Calculated properties

When Mo2Ta (Cmme) is calculated with r2SCAN, the room-temperature resistivity is 6.6 micro-ohm cm.
We ran PET-OMAD-S (machine-learned potential) on Ag2Te (Cmcm) and found that its cell volume per atom is 25.0 A^3/atom. In the lab, Ag2Te (P21/c) shows a volume of 22.61 Å³/atom (diffraction).
We ran HSE06+D3 on AuS2Cl (C2221) (on the lattice of AuS2Br) and found that its ⟨dNN⟩ is 2.166 angstrom and its mean distance between the chlorine site and the 2 closest atoms is 2.490 angstrom.
When ordered Ba0.5Ca0.5O (P4/mmm) is calculated with PET-OMat-S (machine-learned potential), the cell volume per atom is 18.7 A^3/atom.